Simulation summary

monoclinic Ba₂SrSTeSe [Pm]; GGA-PBEsol; mh* (harmonic average over directions) 0.430 mₑ; G_Hill 23.31 GPa; E_Hill 58.58 GPa; maximum zone-centre vibrational frequency of the computational cell 211.4 cm-1; E_mix (ref. Ba₃STeSe and Sr₃STeSe, both P2/m) 8.004 meV/atom; Hill-averaged Poisson ratio 0.256
orthorhombic MnFe₅CoNi [Immm], neutral Ni_Co, 32-atom cell, from the pure elements; r²SCAN; E_f 0.38 eV
trigonal Mg₆Rh₂Pt [P3̄m1], Zn_Pt, 1 in 4; GGA-PBEsol; energy of substitution 1.80 eV
monoclinic Li₂CaI₄(110) surface [C2/m], 8.6 Å film; HSE12s; theoretical direct band gap 4.931 eV
trigonal magnesium orthosilicate [P3̄m1], Pd_Si, 1 in 6; M08-SO; theoretical HOMO-LUMO energy gap ΔEHL 6.382 eV
double perovskite La₂FeCoO₆(112̄0) surface [R3̄], 10.9 Å film; r2SCAN+rVV10; net magnetization 0.60 Bohr magnetons per atom
monoclinic Cs₄RuO₄(010) surface [C2/m], 9.9 Å film; HISS; electron affinity 2.08 eV
α-lead dioxide(010) surface, 5.9 Å film; GAM; E_vac − E_VBM 7.19 eV
stannite Cu₂CdSiTe₄ [I4̄2m], Bi_Cu, 1 in 8; HSE; theoretical maximum gap around the Fermi energy 0.791 eV; theoretical HOMO-LUMO energy gap ΔEHL 0.000 eV
Cu3Al4 [R-3m]; HSE; theoretical Eg 0.00 eV
FeCoPt [I4mm]; GGA-PBEsol (remark: without LO-TO splitting); highest optical phonon frequency at Γ 246 cm-1
YRh2Bi2 [Pmmn], neutral Bi interstitial, 30-atom cell, from the pure elements; revTPSS (remark: doubtful: it includes the strain energy of another functional's geometry); E_f 1.36 eV
tetragonal ScTiCo₂ [P4/mmm]; rMS-RPBEl; density of states N(E) averaged over approximately EF ± 0.2 eV 0.389 states/eV per atom; mean Fermi velocity ⟨vF⟩ 5.126 10⁵ m/s; spin polarization ratio near the Fermi energy 57.38 %; maximum atom-resolved spin moment 1.113 μ_B
tetragonal Y₃Ru₂Zn(110) surface [P4/mmm], 7.2 Å film; HSE; density of states N(E) averaged over approximately EF ± 0.2 eV 0.697 states/eV per atom
tetragonal MgLaSn [P4/nmm]; HISS; density of states N(E) averaged over approximately EF ± 0.2 eV 0.680 states/eV per atom
rhombohedral CuBiS₂(112̄0) surface [R3̄m], 8.3 Å film; GGA-PBEsol; electron affinity 3.63 eV
tetragonal MgSc₃Au₂ [P4/mmm], neutral Mg_Sc (14-fold site), 54-atom cell, from the pure elements; HSE (remark: doubtful: it includes the strain energy of another functional's geometry); E_f 0.32 eV
monoclinic La₃YSc₂O₉ [Cm], N_O (site 3 of 9), 1 in 27; r2SCAN+D3(BJ); total spin magnetic moment of the cell 1 μ_B; maximum atom-resolved spin moment 0.705 μ_B
Ruddlesden–Popper antiperovskite Li₇O₂Br₃; HSE; length of lattice vector a 3.921 Å; cell length c 21.69 Å [observed: a = 4.035, c = 21.61 Å (diffraction)]
tetragonal Fe₄CoPt₃(100) surface [I4/mmm], 7.5 Å film; GGA-PBEsol; work function Φ 4.99 eV
tetragonal Hf₃TaRu₂ [P4/mmm], W_Hf (13-fold site), 1 in 12; r2SCAN-L; density of states N(E) averaged over approximately EF ± 0.4 eV 0.605 states/eV per atom
Zr4Co [Ibam], (010) surface, 18.9 Å film; N12; density of states N(E) averaged over approximately EF ± 0.2 eV 1.313 states/eV per atom
cubic RhGaSb [F4̄3m], neutral v_Sb, 24-atom cell; GGA-PBEsol; density of states N(E) averaged over approximately EF ± 0.4 eV 0.492 states/eV per atom
monoclinic CdGa₂Se₂Te₂ [C2], neutral v_Cd, 35-atom cell; DFT-LDA; theoretical maximum gap around the Fermi energy 0.990 eV; theoretical HOMO-LUMO energy gap ΔEHL 0.000 eV
orthorhombic ordered In₀.₅Al₀.₅S(010) surface [Ima2], 4.5 Å film; GGA-PBEsol; specific surface energy 0.54 J m-2
monoclinic TiRuO₃(001) surface [P2₁/m], 13.4 Å film; SOGGA (remark: doubtful: it includes the strain energy of another functional's geometry); specific surface energy 0.79 J m-2
rhombohedral Bi₆O₈S [R3̄]; MACE-MPA-0 (machine-learned potential); bulk modulus K 32 GPa
β′-MoO3 [P21/c], Ru substituting for Mo (site 2 of 2), 1 in 8; GGA-PBEsol (remark: doubtful); energy of substitution 5.48 eV
monoclinic IrBiP [P2₁/c]; GGA-PBEsol; cell volume per atom 19.6 Å^3/atom
MgYAu2 [P4/mmm], (110) surface, 7.2 Å film; MS0; work function Φ 3.44 eV
tetragonal Pt₂Ag₃ [I4/mmm]; SevenNet-0 (machine-learned potential); enthalpy of formation 0.02 eV per atom
Mg2ZrIr3 [Cmmm]; r2SCAN+SOC; density of states N(E) averaged over approximately EF ± 0.4 eV 0.280 states/eV per atom